DFT results

compound & space group & system & functional & remark & result & experimental value \\
\hline
SrMg2Ti2O7 & Imm2 & - & PET-OMat-S+D3(BJ) (machine-learned potential) & - & cell volume per atom 11 Å3/atom & - \\
LaScO3 & P-6m2 & - & r²SCAN & - & conduction-band effective mass 0.56 mₑ & - \\
Sc6Cr2InS3 & C2/m & - & GGA-PBEsol & not the ground state & cell volume per atom 19 Å3/atom & - \\
SrLaCuIn & F-43m & - & GGA-PBEsol & - & c44 21.29 GPa; free-carrier plasma energy averaged over all directions 4.024 eV; (ρλ)_avg over directions 15.69 10⁻¹⁶ Ω m²; Poisson's ratio (Voigt–Reuss–Hill average) 0.328; polycrystalline longitudinal sound velocity 3.328 km s⁻¹; shear sound speed (polycrystalline) 1.683 km s⁻¹ & - \\
Mg6La4AgAu & Fmm2 & - & BEEF-vdW & - & ΔE_f -0.2 eV/atom & - \\
w-BN & P63mc & - & r2SCAN+D4 & - & ε_s 7 & BN (cubic): static permittivity 7.1 (polycrystal, 298 K, hot-pressed compact of crystallites, infrared reflectivity oscillator analysis) \\
MgCd2STe2 & P3m1 & - & DFT-LDA & - & ΔE_f -0.6 eV/atom & - \\
B19 TiPt & - & +3% uniaxial strain along [001] & LAK & - & DOS near E_F (about ±0.2 eV) 0.862 states/eV per atom; average band velocity magnitude at E_F 3.516 10⁵ m/s; strain-induced change in total energy 10.88 meV atom⁻¹; applied uniaxial stress (σ > 0 for tension) 6.883 GPa & - \\
Ba2SrIn2As3P & Cm & - & SOGGA & - & cell volume per atom 28 Å3/atom & - \\
tetragonal MnN & - & +2.4% biaxial strain in the (001) plane, other dimensions held & rev-vdW-DF2+SOC & - & theoretical bandgap 0.0 eV & - \\
Mg2Cu3PtZn6 & Imm2 & - & r2SCAN+SOC & - & cell volume per atom 15 Å3/atom & - \\
Ag2ZnSiS2Se2 & Fmm2 & - & HSE & without LO-TO splitting & highest phonon wavenumber at q = 0 (without LO–TO splitting) 478 cm^-1 & - \\
Y6AlGaN2 & Fm-3m & - & r2SCAN+rVV10 & - & DOS near E_F (about ±0.4 eV) 0.372 states/eV per atom; E_mix (ref. Y3GaN and Y3AlN, both Pm-3m) 0.255 meV atom⁻¹ & - \\
CoNi3 & I4/mmm & - & PET-OMat-S (machine-learned potential) & - & c44 134.9 GPa; Poisson's ratio (Voigt–Reuss–Hill average) 0.284; polycrystalline longitudinal sound velocity 5.955 km s⁻¹; shear sound speed (polycrystalline) 3.271 km s⁻¹; θ_D from the mean sound velocity 491.4 K & - \\
CuPdP & F-43m & - & HSE & - & minimum optical phonon frequency ω_min at the Γ point (imaginary modes negative) 147.6 cm^-1 & - \\
WFe5 & P-62m & - & EAM (force field) & - & minimum optical phonon frequency ω_min at the Γ point (imaginary modes negative) 73.18 cm^-1 & - \\
RbSnInCl6 & P312 & - & optPBE-vdW & - & orientationally averaged effective hole mass (harmonic average) 3.598 mₑ & - \\
Li10N3Br & P-6m2 & +1% biaxial strain in the (0001) plane & HSE & - & lattice parameter a 7.407 Å; length of lattice vector c 3.834 Å; calculated density 1.744 g/cm^3; mean distance to the closest neighbouring atom 2.039 Å; minimum first-shell distance around Br 2.894 Å; distance from Br to its farthest first-shell neighbor 2.894 Å & unstrained Li10N3Br (P-6m2): a = 7.416, c = 3.865 Å (powder X-ray diffraction) \\
ZrIr2In & P4/mmm & - & MACE-MPA-0 (machine-learned potential) & - & minimum optical phonon frequency ω_min at the Γ point (imaginary modes negative) 75.64 cm^-1 & - \\
ordered Cd0.2Hg0.8Se & I-4 & - & r²SCAN & - & calculated density 7.393 g/cm^3; mean distance to the closest neighbouring atom 2.667 Å; lattice parameter a 9.762 Å; length of lattice vector c 6.174 Å; Se-site bond length averaged over the 4 nearest neighbours 2.673 Å & - \\
Cs2LiOCl & P4/mmm & - & GGA-PBEsol & - & cell volume per atom 27 Å3/atom & - \\
MoIr2CuAl4 & P4mm & - & GGA-PBEsol & without LO-TO splitting & highest phonon wavenumber at q = 0 (without LO–TO splitting) 427 cm^-1 & - \\
FeCo3Pd2 & P2/m & - & HISS & doubtful: the cell isn't fully relaxed & DOS near E_F (about ±0.2 eV) 0.311 states/eV per atom; electron spin polarization in an energy window around E_F -40.26 %; maximum spin magnetic moment on a single atom 3.404 μ_B & - \\
InGa3Al3N7 & R3m & - & HSEsol & - & theoretical bandgap 2.0 eV & - \\